A substitutional Zn impurity at the Co site in CoPd₃Ni₄ (space group C2/m, #12) (substitution level 1/4) was studied in DFT (r2SCAN), where its lattice constant a equals 5.293 Å, its lattice constant b equals 5.287 Å, its lattice constant c equals 7.587 Å, its mean distance from the doped site to its 12 nearest neighbours equals 2.600 Å and its change in volume per atom equals 0.389 %.
Within DFT (PBEsol), a substitutional Pb impurity at the Ge site (site 1 of 3) in ordered Sn₀.₄Ge₀.₃Si₀.₃ (space group Cm, #8) (substitution level 1/9) is found to have a lattice constant a of 7.319 Å, a lattice constant b of 4.230 Å, a lattice constant c of 17.57 Å, a mean distance from the doped site to its 4 nearest neighbours of 2.751 Å and a change in volume per atom of 2.057 %.
In8P5As3 (space group Cm) was studied in hybrid DFT (HSE06), where its lattice constant a equals 11.95 Å, its lattice constant b equals 8.452 Å, its lattice constant c equals 10.35 Å and its β of the conventional cell equals 125.3 °.
Within DFT (PBEsol), SrSc2O4 (space group Fd-3m) is found to have a lattice constant a of 9.204 Å.
Within hybrid DFT (HSE06), a substitutional vanadium impurity at the Ti site in potassium metatitanate (space group Cmcm, #63) (substitution level 1/6) is found to have a lattice constant a of 10.08 Å, a lattice constant b of 6.959 Å, a lattice constant c of 5.440 Å, a mean distance from the doped site to its 5 nearest neighbours of 1.884 Å and a change in volume per atom of -0.470 %.
Within DFT (r2SCAN), Mg₄B₁₅Ge (space group P1, #1) (well-separated dopants) is found to have a lattice constant a of 7.351 Å, a lattice constant b of 7.195 Å, a lattice constant c of 8.763 Å and a shortest distance between the two Ge atoms of 3.638 Å.
A substitutional Na impurity at the Zr site in zirconium boride (space group P3̄m1, #164) (substitution level 1/18) was studied in DFT (r2SCAN), where its lattice constant a equals 3.166 Å, its lattice constant c equals 3.559 Å, its mean distance from the doped site to its 12 nearest neighbours equals 2.556 Å and its change in volume per atom equals 0.119 %.
GeC (space group P-6m2) was studied in DFT (r2SCAN), where its lattice constant a equals 3.218 Å, its lattice constant c equals 10.81 Å, its density equals 5.796 g/cm³, its mean distance to the nearest neighbour equals 1.883 Å and its shortest distance between two atoms equals 1.611 Å.
Ga₄BNP₄ (space group Cm, #8) was studied in hybrid DFT (HSE06), where its lattice constant a equals 11.71 Å, its lattice constant b equals 3.604 Å, its lattice constant c equals 8.887 Å, its density equals 4.316 g/cm³, its mean distance to the nearest neighbour equals 2.060 Å and its β of the conventional cell equals 118.7 °.
ordered In₀.₆Ga₀.₄P (space group I4̄m2, #119) was studied in DFT (r2SCAN), where its lattice constant a equals 4.037 Å and its lattice constant c equals 28.76 Å.
Within DFT (r2SCAN), a substitutional Cd impurity at the Ag site (next to 4 Ag and 8 Al) in Ag₃Al₅ (space group P4̄m2, #115) (substitution level 1/12) is found to have a lattice constant a of 4.050 Å, a lattice constant c of 8.142 Å, a mean distance from the doped site to its 12 nearest neighbours of 2.912 Å and a change in volume per atom of 1.040 %.
Mn substituting for Ru (site 4 of 4) in Ru7Rh (space group P-6m2) (3.57% Mn) was studied in DFT (r2SCAN), where its lattice constant a equals 2.706 Å, its lattice constant c equals 17.13 Å, its mean distance from the doped site to its 12 nearest neighbours equals 2.683 Å and its change in volume per atom equals -0.026 %.
Within r2SCAN+D3(BJ), ZrSn₄S₆Se₄ (space group P3m1, #156) is found to have a lattice constant a of 3.723 Å and a lattice constant c of 30.20 Å.
Within DFT (r2SCAN), a substitutional S impurity at the Te site (3-fold site) in Sb₄Te₃ (space group R3̄m, #166) (with 8.33% sulfur) is found to have a lattice constant a of 4.287 Å, a lattice constant c of 43.55 Å, a mean distance from the doped site to its 3 nearest neighbours of 2.692 Å and a change in volume per atom of -0.980 %.
Within DFT (r2SCAN), Mn2Cr3AlS8 (space group R-3m) is found to have a lattice constant a of 7.148 Å and a lattice constant c of 17.46 Å.
Within DFT (r2SCAN), Pb substituting for Ga (14-fold site) in YRuGa3 (space group Pm-3m) (1 in 18) is found to have a lattice constant a of 6.412 Å, a mean distance from the doped site to its 14 nearest neighbours of 3.264 Å and a change in volume per atom of 1.105 %.
Pt substituting for Ti in Ti3Sn (space group Pm-3m) (1 in 24) was studied in DFT (r2SCAN), where its lattice constant a equals 4.148 Å, its mean distance from the doped site to its 12 nearest neighbours equals 2.914 Å and its change in volume per atom equals -0.475 %.
Within DFT (r2SCAN), a substitutional Lu impurity at the Ti site in TiRh₃ (space group Pm3̄m, #221) (with 12.5% lutetium) is found to have a lattice constant a of 3.840 Å, a mean distance from the doped site to its 12 nearest neighbours of 2.787 Å and a change in volume per atom of 1.574 %.
Pb₂Sn₄S₃Se₃ (space group P3̄m1, #164) was studied in DFT (r2SCAN), where its lattice constant a equals 4.217 Å, its lattice constant c equals 20.68 Å, its density equals 6.374 g/cm³, its mean distance to the nearest neighbour equals 2.953 Å and its shortest distance between two atoms equals 2.922 Å.
Bi substituting for Sc in ScHCl (space group R-3m) (1 in 8) was studied in r2SCAN+D3(BJ), where its lattice constant a equals 3.552 Å, its lattice constant c equals 26.39 Å, its mean distance from the doped site to its 4 nearest neighbours equals 2.642 Å and its change in volume per atom equals 5.588 %.
A substitutional In impurity at the Sc site (next to 3 As and 2 S) in Sc₈As₄S₃ (space group C2/m, #12) (with 6.25% indium) was studied in DFT (r2SCAN), where its lattice constant a equals 10.69 Å, its lattice constant b equals 10.63 Å, its lattice constant c equals 7.556 Å, its mean distance from the doped site to its 5 nearest neighbours equals 2.966 Å and its change in volume per atom equals 1.518 %.
Within DFT (r2SCAN), CaMn4Al8 (space group I4/mmm) (remark: not the ground state; doubtful) is found to have a lattice constant a of 8.779 Å and a lattice constant c of 4.885 Å.
Within DFT (r2SCAN), Sr2CoTcO6 (space group I4/m) (remark: not the ground state) is found to have a lattice constant a of 5.485 Å, a lattice constant c of 7.977 Å, a density of 5.923 g/cm³, a mean distance to the nearest neighbour of 2.063 Å and a shortest distance between two atoms of 1.904 Å.
A substitutional C impurity at the Ge site in ordered Ge₀.₁₂₅Si₀.₈₇₅ (space group P2/c, #13) (substitution level 1/4) was studied in DFT (r2SCAN), where its lattice constant a equals 7.623 Å, its lattice constant b equals 5.390 Å, its lattice constant c equals 8.521 Å, its mean distance from the doped site to its 4 nearest neighbours equals 1.993 Å and its change in volume per atom equals -4.264 %.
Within DFT (PBEsol), Al substituting for Ga (next to 6 Cd and 3 Gd) in GdCdGa (space group P31m) (1 in 9) is found to have a lattice constant a of 7.201 Å, a lattice constant c of 4.369 Å, a mean distance from the doped site to its 9 nearest neighbours of 2.903 Å and a change in volume per atom of 0.269 %.
Within DFT (r2SCAN), RhPt₃Sb₈ (space group R3̄, #148) is found to have a lattice constant a of 9.183 Å and a lattice constant c of 11.20 Å.
Sc substituting for Zr in Zr2RuPt3Si4 (space group P-4m2) (1 in 8) was studied in DFT (r2SCAN), where its lattice constant a equals 3.928 Å, its lattice constant c equals 10.37 Å, its mean distance from the doped site to its 12 nearest neighbours equals 3.042 Å and its change in volume per atom equals 0.071 %.
Within DFT (r2SCAN), Ta₄MnSi (space group P4/mcc, #124) is found to have a lattice constant a of 6.210 Å, a lattice constant c of 5.010 Å, a density of 13.87 g/cm³, a mean distance to the nearest neighbour of 2.563 Å and a shortest distance between two atoms of 2.505 Å.
Fr₂LiAlF₆ (space group P3̄m1, #164) was studied in hybrid DFT (HSE06), where its lattice constant a equals 6.409 Å and its lattice constant c equals 5.048 Å.
Within hybrid DFT (HSE06), a substitutional Bi impurity at the Mg site in dimagnesium silicate (space group Fd3̄m, #227) (with 25% bismuth) is found to have a lattice constant a of 8.810 Å, a mean distance from the doped site to its 6 nearest neighbours of 2.399 Å and a change in volume per atom of 29.63 %.
Experimentally, ThPt2 (I4/mmm) has a = 4.157, c = 14.368 Å. ThPt2 (space group I4/mmm) was studied in DFT (r2SCAN), where its lattice constant a equals 4.180 Å, its lattice constant c equals 14.48 Å, its density equals 16.34 g/cm³, its mean distance to the nearest neighbour equals 2.905 Å and its shortest distance between two atoms equals 2.872 Å.
Within DFT (r2SCAN), ordered Sn₁.₅Si₅.₅C (space group P3m1, #156) is found to have a lattice constant a of 3.806 Å and a lattice constant c of 25.46 Å.